First-principles data

According to revPBE, SrCuSb (space group P6_3/mmc, #194) has a mean atomic volume of 27.5 Å3/atom.

At the DFT (PBE) level, Au5HgSbO6 (space group P-31c) shows a crystal density of 11.74 g/cm^3, an average nearest-neighbor distance ⟨d_NN⟩ of 2.140 Å, an a-axis length of 6.085 Å, a cell parameter along the c axis of 12.38 Å and an average distance from the Au site to its first coordination shell of 2.224 Å.

At the DFT (PBEsol) level, AuYO2 (space group P3m1) (on the lattice of AuBiO2) shows an average nearest-neighbor distance ⟨d_NN⟩ of 2.252 Å and a mean Y-site bond distance (CN = 4) of 2.290 Å.

According to DFT (PBEsol), zinc-blende AlSb (+1% uniaxial strain along [111]) (remark: doubtful: the k-points may have missed a band edge, or a crossing of bands) has an electron effective mass m* of 0.34 m_0. In the lab, unstrained AlSb (F-43m) shows an electron mass of 0.3 m_e (optical).

At the r2SCAN meta-GGA level, Rb2ThF6 (space group P-62m, #189) (remark: without LO-TO splitting) shows a highest Γ-point phonon frequency of 442 cm⁻¹.

At the PET-OMAD-S+D3(BJ) (machine-learned potential) level, Sn3TiS2Se6 (space group P-3m1, #164) shows a bulk modulus B_0 of 49 GPa.

At the SevenNet-l3i5 (machine-learned potential) level, TiPtSi2 (space group Pmn2_1, #31) (-1.5% biaxial strain in the (001) plane) shows an E(ε) − E(0) of 3.630 meV/atom and an avg. in-plane stress (+ = tension) of -2.723 GPa.

According to DFT (PBE), SiO2 (space group P3_221, #154) (at 9 GPa) has a mean atomic volume of 11.2 Å3/atom. When SiO2 (P3221) at ambient pressure is measured, the volume is 12.55 Å³/atom (diffraction).

According to r2SCAN meta-GGA, Ga (space group I-43d, #220) (+0.5% biaxial strain in the (111) plane) has an a-axis length of 5.980 Å, a crystal density of 6.497 g/cm^3, an average nearest-neighbor distance ⟨d_NN⟩ of 2.776 Å and an out-of-plane strain ε_⊥ for the (111) orientation of -0.927 %. When unstrained Ga (Cmce) is measured, the density is 5.904 g/cm³ (near STP).

At the DFT (PBEsol) level, SrPbZr2O6 (space group P4/mmm, #123) shows a computed bandgap of 3.04 eV.

At the DFT (PBEsol) level, ordered Hf0.25Zr0.75O2 (space group P-4m2, #115) (+0.75% biaxial strain in the (001) plane) shows an out-of-plane strain ε_⊥ for the (001) orientation of -0.303 %.

According to DFT (PBEsol), rutile TiO2 (space group P42/mnm) (remark: doubtful) has a static dielectric constant κ of 442.4. Measurements on it find a static permittivity of 114 (rutile, pigment).